DFT results

We ran HSE06 on PuNi3 (Pm-3m) and found that its computed VBM–CBM gap is 0.00 eV.

We ran HSE06 on Cd4ZnSeTe4 (R3m) and found that its computed VBM–CBM gap is 1.30 eV.

We ran HSE06 on K2NaLaF6 (P4/mcc) and found that its computed VBM–CBM gap is 6.70 eV.

We ran r2SCAN on GeC (P3m1) (at 10 GPa) and found that its computed VBM–CBM gap is 2.16 eV.

We ran PBEsol on Cs2Ag2HfSe4 (C222) and found that its computed VBM–CBM gap is 1.82 eV.

We ran HSE12 on Mg2Hg2SSe3 (P3m1) (with the lattice vectors of Mg2Cd2SSe3) and found that its computed VBM–CBM gap is 1.30 eV.

As measured, SnO (P4/nmm) has a band gap of 0.7 eV. We ran LDA on SnO (Cmce) and found that its computed VBM–CBM gap is 1.23 eV.

When FePt3Zn2 (P4/mmm) is calculated with HSE12s, the computed VBM–CBM gap is 0.00 eV.

When In8AsP3Sb4 (C2) is calculated with HSE06, the computed VBM–CBM gap is 0.59 eV.

We ran AK13 on kiddcreekite Cu6SnWS8 and found that its computed VBM–CBM gap is 1.07 eV.

When YLuN2 (P-3m1) (+2.4% biaxial strain in the (0001) plane, other dimensions held) is calculated with r2SCAN, the computed VBM–CBM gap is 0.46 eV.

We ran SCAN on RbTlCu2H4 (F-43m) (on the lattice of RbKCu2H4) and found that its computed VBM–CBM gap is 1.53 eV.

We ran HSE06 on MnSeO4 (Cmcm) (-0.75% biaxial strain in the (001) plane) and found that its computed VBM–CBM gap is 2.78 eV.

Experimentally, MgGeO3 (Pbca) has an optical gap of 5.68 eV (polycrystal, 295 K, diffuse reflectance). When perovskite MgGeO3 (Pnma) is calculated with HSE06, the computed VBM–CBM gap is 4.99 eV.

We ran LAK on CS2 (P4_2/mnm) and found that its computed VBM–CBM gap is 3.43 eV.

We ran HSE06 on TaNbVN3 (P3m1) (+1.5% biaxial strain in the (0001) plane, other dimensions held) and found that its computed VBM–CBM gap is 0.00 eV.

Measurements on AlGa2N3 (alloy, P63mc) find a band gap of 4.09 eV (film, photoluminescence peak). We ran HSE06@PBE on AlGa2N3 (Cmc2_1) (uniaxial [001] strain of -3%) and found that its computed VBM–CBM gap is 4.03 eV.

We ran HSE06 on AgHg2ScSe2S2 (P1) and found that its computed VBM–CBM gap is 1.70 eV.

We ran LDA on Ru2Nb2C3 (C2/m) (+2% biaxial strain in the (010) plane, other dimensions held) and found that its computed VBM–CBM gap is 0.00 eV.

When Ge2AlTaO6 (R-3) (R-3 ordering, 100% unlike pairs) is calculated with HSE06, the computed VBM–CBM gap is 3.14 eV.

We ran HSE06 on Au2CdGeS4 (Pmn21) (+1.6% biaxial strain in the (100) plane) and found that its computed VBM–CBM gap is 2.06 eV.

We ran HSE06 on MgLu3Rh3Zn2 (Amm2) and found that its computed VBM–CBM gap is 0.00 eV.

We ran rSCAN on LaAlO (P4/nmm) and found that its computed VBM–CBM gap is 0.00 eV.

We ran HSE06@PBE on Rb2AgLaCl6 (Fm-3m) (biaxial ε∥ = -1.5%, (110) plane) and found that its computed VBM–CBM gap is 4.78 eV.